Calculated properties

Calculations on Tl<sub>2</sub>Cd<sub>2</sub>Te<sub>3</sub> (space group C2/m) with DFT-r2SCAN yield an atomic volume of 36.1 Å³ per atom.

With DFT-r2SCAN, we obtain for La3Ta2P2N4 (space group I4/mmm) an atomic volume of 17.4 Å³ per atom.

With DFT-r2SCAN, we obtain for Li5(CN2)N (space group P-6m2) an atomic volume of 9.7 Å³ per atom.

Calculations on TbMg2Ru (space group P4mm) with DFT-r2SCAN yield an atomic volume of 20.9 Å³ per atom.

Calculations on K<sub>2</sub>HfS<sub>3</sub> (space group Cmc2<sub>1</sub>) with DFT-r2SCAN yield an atomic volume of 28.8 Å³ per atom.

Calculations on NaCoGeO<sub>4</sub> (space group P2/m) with DFT-r2SCAN yield an atomic volume of 10.9 Å³ per atom.

With r2SCAN+U, we obtain for FeHPO3 (space group C2/m) an atomic volume of 11.6 Å³ per atom.

With DFT-r2SCAN, we obtain for ZrRhAs (space group F-43m) an atomic volume of 18.6 Å³ per atom.

With DFT-r2SCAN, we obtain for BiZrF7 (space group P21) an atomic volume of 16.5 Å³ per atom.

With DFT-r2SCAN, we obtain for Cs<sub>2</sub>NiO<sub>2</sub> (space group I4/mmm) an atomic volume of 26.3 Å³ per atom.

With DFT-PBE, we obtain for MgIrGa<sub>2</sub> (space group Fm-3m) an atomic volume of 15.4 Å³ per atom.

With r2SCAN+rVV10, we obtain for LaScAs (space group I4/mmm) an atomic volume of 24.9 Å³ per atom.

With DFT-r2SCAN, we obtain for tetragonal SrLaNi4P4 (space group P4/mmm) (no spin) an atomic volume of 16.4 Å³ per atom.

Calculations on Li4SmMg3 (space group Cmcm) with DFT-r2SCAN yield an atomic volume of 22.9 Å³ per atom.

With r2SCAN+rVV10, we obtain for Tl<sub>2</sub>SnS<sub>3</sub> (space group C2/m) an atomic volume of 27.1 Å³ per atom. As measured, it has a volume of 27.15 Å³/atom (diffraction).

With DFT-r2SCAN, we obtain for Th8UP (space group I4/mmm) an atomic volume of 32.0 Å³ per atom.

With DFT-r2SCAN, we obtain for Y<sub>2</sub>HfPt<sub>3</sub> (space group Immm) an atomic volume of 20.7 Å³ per atom.

Calculations on LiY<sub>4</sub>MgCo<sub>4</sub> (space group P4/mbm) with DFT-r2SCAN yield an atomic volume of 20.8 Å³ per atom.

Calculations on marcasite FeTe2 (space group Pnnm) with r2SCAN+rVV10 yield an atomic volume of 20.9 Å³ per atom. In the lab, FeTe2 (Pnnm) shows a volume of 21.44 Å³/atom (diffraction).

Calculations on ZnFe<sub>4</sub>GaO<sub>8</sub> (space group R3m) with r2SCAN+U yield an atomic volume of 10.7 Å³ per atom.

Calculations on GdNiIr4 (space group P-6m2) with DFT-r2SCAN yield an atomic volume of 16.6 Å³ per atom.

Calculations on MnRuAl (space group Cmmm) with DFT-r2SCAN yield an atomic volume of 13.5 Å³ per atom.

Calculations on ScAuSi (space group F-43m) with DFT-r2SCAN yield an atomic volume of 19.4 Å³ per atom. In experiments on ScAuSi (P-6m2), the volume is 17.42 Å³/atom (diffraction).

Calculations on CaNi4CuSi3 (space group Cmcm) with DFT-r2SCAN yield an atomic volume of 13.8 Å³ per atom.